HSE12s predicts that B20 cobalt monosilicide (space group P213) (under uniaxial strain of +1.2% in the [110] direction) has a volume of 10.2 Å³ per atom.
r2SCAN meta-GGA predicts that 3R-copper(I) aluminate has a volume of 9.9 Å³ per atom. In the lab, it shows a volume of 10.04 Å³/atom (diffraction).
mBEEF gives L12 Fe3Ge (-0.8% equibiaxial strain in (001)) a volume of 11.9 Å³ per atom. Experimentally, unstrained Fe3Ge (P63/mmc) has a volume of 12.21 Å³/atom (diffraction).
DFT (PBEsol) gives Ge4VW (space group C2/m) a volume of 14.6 Å³ per atom.
r2SCAN+D3(BJ)-ATM predicts that AuBaO2 (space group C2/m) has a volume of 23.0 Å³ per atom.
r2SCAN+rVV10 predicts that C4HfSn2Ti (space group P3m1) has a volume of 15.2 Å³ per atom.
PET-OMAD-S (machine-learned potential) gives PbSn (space group Pmna) a volume of 37.9 Å³ per atom.
PET-MAD-S 1.6 (machine-learned potential) gives Cu2GaBSe4 (space group I-4) a volume of 19.3 Å³ per atom.